Simulation summary

* triclinic Na12Co4NbO28C4P3 (P1): Slack's formula on r2SCAN+U's elastic constants Slack-model lattice thermal conductivity κL at 300 K 0.5 W/(m·K)
* tetragonal TiBa24Si7O40 (I-4m2): Slack's formula on r2SCAN's elastic constants Slack-model lattice thermal conductivity κL at 300 K 1.2 W/(m·K)
* tetragonal Zn3Sr2As2O2 (I4/mmm): Slack's formula on r2SCAN's elastic constants Slack-model lattice thermal conductivity κL at 300 K 8.3 W/(m·K)
* monoclinic WZnO4 (P2/c): Slack's formula on r2SCAN's elastic constants Slack-model lattice thermal conductivity κL at 300 K 3.2 W/(m·K) [expt.: thermal conductivity = 4.54 W/(m K) (along c, 300 K, steady-state longitudinal heat flow)]
* tetragonal TiNiTeO6 (P4_2nm): Slack's formula on r2SCAN+U's elastic constants Slack-model lattice thermal conductivity κL at 300 K 9.5 W/(m·K)
* CaMg2Bi2 (P-3m1): Slack's formula on r2SCAN+rVV10's elastic constants Slack-model lattice thermal conductivity κL at 300 K 7.5 W/(m·K) [expt.: thermal conductivity = 2.91 W/(m K) (polycrystal, 295 K, less the electrons' part, measured total less Wiedemann-Franz electronic part)]
* FeTi2O5 (Cmcm): Slack's formula on r2SCAN+U's elastic constants Slack-model lattice thermal conductivity κL at 300 K 5.0 W/(m·K)
* triclinic Mo8NiCa7O32 (P1): Slack's formula on r2SCAN's elastic constants Slack-model lattice thermal conductivity κL at 300 K 1.4 W/(m·K)